Experimentally, CoFe (Pm-3m) has a volume of 11.66 Å³/atom (diffraction). According to SevenNet-l3i5 (machine-learned potential), CoFe (space group P-6m2) has an atomic volume of 11.0 Å^3/atom.
In experiments on AlBO3 (R-3c), the volume is 7.91 Å³/atom (diffraction). At the MACE-MPA-0 (machine-learned potential) level, calcite-type aluminum orthoborate shows an atomic volume of 8.2 Å^3/atom.
According to PET-OMat-S (machine-learned potential), Ni2GeSi (space group Pmm2) has an atomic volume of 12.4 Å^3/atom.
In the lab, MgSO4 (Cmcm) shows a volume of 11.03 Å³/atom (300 K, diffraction). At the MACE-MPA-0 (machine-learned potential) level, orthorhombic magnesium sulfate (space group Cmcm) shows an atomic volume of 11.5 Å^3/atom.
According to MACE-MPA-0 (machine-learned potential), MgGeP2 (space group I-42d) has an atomic volume of 22.3 Å^3/atom.
At the DFT-PBEsol level, tetragonal FeMnNiPt (space group P4mm) shows an atomic volume of 12.6 Å^3/atom.
At the PET-OMat-S (machine-learned potential) level, trigonal HfN3NbZr (space group P3m1) shows an atomic volume of 11.6 Å^3/atom.
According to AM05, Hf2Ti2CN (space group P2) (2 + 2 superlattice) has an atomic volume of 14.2 Å^3/atom.
At the DFT-PBEsol level, cubic AuLiMg2 (space group Fm-3m) (superlattice with 1/1 periodicity) shows an atomic volume of 17.2 Å^3/atom.
At the PBE+D3(BJ) level, rhombohedral MoSTe (space group R3m) shows an atomic volume of 20.4 Å^3/atom.
According to DFT-PBEsol, Sr2TaSnO6 (space group P4/mmm) has an atomic volume of 13.5 Å^3/atom.
Experiment gives BaTiO3 (Pm-3m) a volume of 12.89 Å³/atom (diffraction). At the DFT-r2SCAN level, cubic perovskite barium titanate shows an atomic volume of 12.7 Å^3/atom.